Within DFT-PBEsol, Li3Cd [Fm-3m] is found to have an elastic constant C44 of 21.03 GPa and a Poisson's ratio (Hill average) of 0.331.
Ru2CoNi2Si10 [R3m] was studied in MACE-MPA-0 (machine-learned potential), where its elastic constant C44 equals 32.92 GPa, its Poisson's ratio (Hill average) equals 0.426, its longitudinal speed of sound in a polycrystal equals 6.115 km/s, its transverse speed of sound in a polycrystal equals 2.197 km/s and its elastic Debye temperature equals 308.2 K.
Within SevenNet-l3i5+D3(BJ) (machine-learned potential), ordered AlSe0.5S0.5 [R3m] is found to have an elastic constant C44 of 1.75 GPa.
ScYAl2As4 [I4/mmm] was studied in SevenNet-0 (machine-learned potential), where its elastic constant C44 equals 12.23 GPa, its Poisson's ratio (Hill average) equals 0.352, its longitudinal speed of sound in a polycrystal equals 5.015 km/s, its transverse speed of sound in a polycrystal equals 2.396 km/s and its elastic Debye temperature equals 289.0 K.
Within GFN1-xTB (tight binding), wurtzite BAs is found to have an elastic constant C44 of 108.7 GPa.
Fe2CoNi [P4/mmm] was studied in MACE-MPA-0 (machine-learned potential), where its elastic constant C44 equals 126.3 GPa.
Zr3PtS8 [R-3m] was studied in PET-MAD-S 1.6 (machine-learned potential), where its elastic constant C44 equals 17.90 GPa, its Poisson's ratio (Hill average) equals 0.254, its longitudinal speed of sound in a polycrystal equals 4.127 km/s, its transverse speed of sound in a polycrystal equals 2.371 km/s and its elastic Debye temperature equals 276.1 K.
Within PET-OMat-S (machine-learned potential), CoPd3Si8 [R-3m] (remark: doubtful: it relaxed to a cell whose proportions differ from the given one's by over 8%) is found to have an elastic constant C44 of 36.09 GPa, a Poisson's ratio (Hill average) of 0.365, a longitudinal speed of sound in a polycrystal of 5.808 km/s, a transverse speed of sound in a polycrystal of 2.674 km/s and an elastic Debye temperature of 361.1 K.
Within MACE-MPA-0 (machine-learned potential), Ba8Sb4OH2 [I4/mmm] is found to have an elastic constant C44 of 11.56 GPa, a Poisson's ratio (Hill average) of 0.250, a longitudinal speed of sound in a polycrystal of 3.184 km/s, a transverse speed of sound in a polycrystal of 1.839 km/s and an elastic Debye temperature of 185.7 K.
fluorite-type NiSi2 was studied in DFT-PBE, where its elastic constant C44 equals 68.67 GPa.
Within SevenNet-0 (machine-learned potential), ZrMoN2 [P-3m1] is found to have an elastic constant C44 of 88.13 GPa.
Within PET-OMat-S (machine-learned potential), TlAlSSe [P4/mmm] is found to have an elastic constant C44 of 15.89 GPa, a Poisson's ratio (Hill average) of 0.360, a longitudinal speed of sound in a polycrystal of 3.399 km/s, a transverse speed of sound in a polycrystal of 1.590 km/s and an elastic Debye temperature of 186.3 K.
Tl6Sb5Bi [P-4m2] was studied in PET-OMAD-S (machine-learned potential), where its elastic constant C44 equals 20.52 GPa.
In the lab, MnFeCoNi (Fm-3m) shows a Poisson's ratio of 0.22 (polycrystal). Within MACE-MPA-0 (machine-learned potential), MnFeCoNi [P3m1] is found to have an elastic constant C44 of 61.35 GPa, a Poisson's ratio (Hill average) of 0.306, a longitudinal speed of sound in a polycrystal of 5.650 km/s, a transverse speed of sound in a polycrystal of 2.987 km/s and an elastic Debye temperature of 446.7 K.
Within PET-OMat-S (machine-learned potential), InGa4PSb4 [R3m] is found to have an elastic constant C44 of 23.47 GPa, a Poisson's ratio (Hill average) of 0.264, a Vickers hardness (empirical estimate) of 3.794 GPa, a longitudinal speed of sound in a polycrystal of 3.901 km/s, a transverse speed of sound in a polycrystal of 2.211 km/s and an elastic Debye temperature of 237.0 K.
Hf2AgIn [P4mm] was studied in PET-OMat-S (machine-learned potential), where its elastic constant C44 equals 51.89 GPa, its Poisson's ratio (Hill average) equals 0.321, its longitudinal speed of sound in a polycrystal equals 3.432 km/s, its transverse speed of sound in a polycrystal equals 1.763 km/s and its elastic Debye temperature equals 212.3 K.
Na3As-type K3As [P6_3/mmc] was studied in DFT-PBE, where its elastic constant C44 equals 4.82 GPa, its Poisson's ratio (Hill average) equals 0.302, its longitudinal speed of sound in a polycrystal equals 3.172 km/s, its transverse speed of sound in a polycrystal equals 1.688 km/s and its elastic Debye temperature equals 166.1 K.
GaInAsSb [P3m1] was studied in PET-MAD-S 1.6 (machine-learned potential), where its elastic constant C44 equals 23.24 GPa.
ordered In0.5Al0.5N [P3m1] was studied in MACE-MPA-0 (machine-learned potential), where its elastic constant C44 equals 53.35 GPa, its Poisson's ratio (Hill average) equals 0.303, its Vickers hardness (empirical estimate) equals 9.998 GPa, its longitudinal speed of sound in a polycrystal equals 6.625 km/s, its transverse speed of sound in a polycrystal equals 3.523 km/s and its elastic Debye temperature equals 495.7 K.
ordered Zn0.5Hg0.5S [P-4m2] was studied in SevenNet-0 (machine-learned potential), where its elastic constant C44 equals 28.52 GPa, its Poisson's ratio (Hill average) equals 0.343, its longitudinal speed of sound in a polycrystal equals 3.746 km/s, its transverse speed of sound in a polycrystal equals 1.830 km/s and its elastic Debye temperature equals 213.7 K.
TiAgAl2 [R3m] was studied in EAM (force field), where its elastic constant C44 equals 20.21 GPa, its Poisson's ratio (Hill average) equals 0.365, its longitudinal speed of sound in a polycrystal equals 4.774 km/s, its transverse speed of sound in a polycrystal equals 2.198 km/s and its elastic Debye temperature equals 285.9 K.
As measured, SnO2 (P42/mnm) has a C44 of 103.7 GPa (single crystal), a Poisson's ratio of 0.294 (rutile, 298 K, Hill average from single-crystal constants, ultrasonic pulse), a longitudinal speed of sound of 6.95 km/s (cassiterite), a transverse speed of sound of 3.809 km/s (single crystal, Voigt-Reuss-Hill average of ultrasonic elastic constants) and a Debye temperature of 570 K. tetragonal rutile SnO2 was studied in rigid-ion Morse (force field), where its elastic constant C44 equals 125.4 GPa, its Poisson's ratio (Hill average) equals 0.269, its longitudinal speed of sound in a polycrystal equals 7.277 km/s, its transverse speed of sound in a polycrystal equals 4.091 km/s and its elastic Debye temperature equals 592.5 K.
ordered Sn0.2Ge0.6Si0.2 [R3m] was studied in PET-MAD-S 1.6 (machine-learned potential), where its elastic constant C44 equals 30.47 GPa.
MgZn3Se2Te2 [P3m1] was studied in PET-OMat-S (machine-learned potential), where its elastic constant C44 equals 15.44 GPa.